First-principles data

Task: estimate the r²SCAN result for CdNaP (P-6m2, No. 187).
Answer: volume 24.2 Å³/atom

Task: estimate the rev-vdW-DF2 result for HfS2 (R-3m) (at 1.5 GPa).
Answer: volume 21.8 Å³/atom

Task: estimate the GGA-PBEsol result for CaO₈TiV₂ (I-4m2, No. 119).
Answer: bulk modulus 146 GPa

Task: estimate the GGA-PBEsol result for BaGaLiPd (R3m, No. 160) (remark: without LO-TO splitting).
Answer: highest zone-center phonon 372 cm-1

Q: What does r²SCAN give for AgCl₅K₄ (R-3m, No. 166)?
A: The lowest optical phonon at the zone centre (negative if imaginary) is 40.40 cm⁻¹, the mean electronic relative permittivity is 2.542, the long-wavelength refractive index (mean over directions) is 1.595 and the birefringence (extraordinary less ordinary index) is -0.044.

Q: What does GFN1-xTB (tight binding) give for α-titanium (P6₃/mmc, No. 194) (-2.4% biaxial strain in the (10-10) plane)?
A: The energy relative to the unstrained cell is 15.06 meV/atom and the mean in-plane stress, positive in tension is -6.118 GPa.

Task: estimate the PET-MAD-S 1.6 (machine-learned potential) result for C₅Ge₁₁ (P3m1, No. 156) (remark: without LO-TO splitting).
Answer: highest zone-center phonon 1270 cm-1

Task: estimate the GGA-PBEsol result for GeLi₂PbTe₄ (I-42m, No. 121) (remark: doubtful: the gap is so narrow that the bands may be inverted).
Answer: electron effective mass 0.34 m_e

Task: estimate the OFR2 result for Ca2AgIn (P4/mmm).
Answer: density of states within about 0.2 eV of the Fermi level 0.626 states/eV per atom

Q: What does GGA-PBEsol give for BeZn3Te4 (P-43m)?
A: The formation energy is -0.38 eV/atom.

Q: What does HSE give for CuNiScY (F-43m, No. 216)?
A: The density of states within about 0.2 eV of the Fermi level is 0.559 states/eV per atom and the mean Fermi velocity is 6.108 10⁵ m/s.

Task: estimate the GGA-PBEsol result for AuBaO₂ (P6₃/mmc, No. 194) (+2.25% shear strain between [0001] and [11-20]) (remark: without LO-TO splitting).
Answer: highest zone-center phonon 692 cm-1

Q: What does r²SCAN+D3(BJ)-ATM give for CdMgP₄Si₂ (I-4, No. 82)?
A: The electron effective mass is 0.39 m_e.

Q: What does GGA-PBEsol give for F₂Mg₂Te (I4/mmm, No. 139)?
A: The bulk modulus is 75 GPa.

Task: estimate the GGA-PBEsol result for CsCl-type ruthenium aluminide.
Answer: bulk modulus 221 GPa
Experiment gives it a bulk modulus of 208 GPa (polycrystal, experimental column of Table 8).

Q: What does rVV10 give for BiI₂O₂Sc (P4mm, No. 99) (remark: without LO-TO splitting)?
A: The highest zone-center phonon is 456 cm-1.

Q: What does GGA-PBEsol give for BaSb₂O₆ (barium antimonate) (C2/m, No. 12) (remark: doubtful)?
A: The hole mass (harmonic mean over directions) is 2.487 m_e.

Task: estimate the r²SCAN result for BeCdP₄Sn₂ (I-4, No. 82) (remark: doubtful).
Answer: electron effective mass 0.25 m_e

Task: estimate the BEEF-vdW result for Ba₂O₆PdZr (Fm-3m, No. 225).
Answer: lowest optical phonon at the zone centre (negative if imaginary) 101.0 cm⁻¹

Q: What does r²SCAN give for AlAuLa₄ (P4/mmm, No. 123) (remark: doubtful: the cells may differ in a second way, such as a distortion that only some of them made, so their differences needn't come from the stated change)?
A: The highest zone-centre vibration of the computed cell is 206.4 cm⁻¹.

Task: estimate the DD-RSH-CAM result for ordered AlAs₀.₂₅Sb₀.₇₅ (Amm2, No. 38) (at 3 GPa).
Answer: calculated smallest direct gap 1.129 eV

Task: estimate the SCAN result for Br₂Cl₂KNa₂Tl (P2/m, No. 10) (remark: doubtful: it includes the strain energy of another functional's geometry).
Answer: formation energy -1.77 eV/atom

Task: estimate the GLLB-SC result for BaSrTe2 (R3m).
Answer: hole mass (harmonic mean over directions) 0.456 m_e

Task: estimate the GGA-PBEsol result for MoSe₃ (molybdenum triselenide) (P2₁/c, No. 14) (remark: without LO-TO splitting).
Answer: highest zone-center phonon 284 cm-1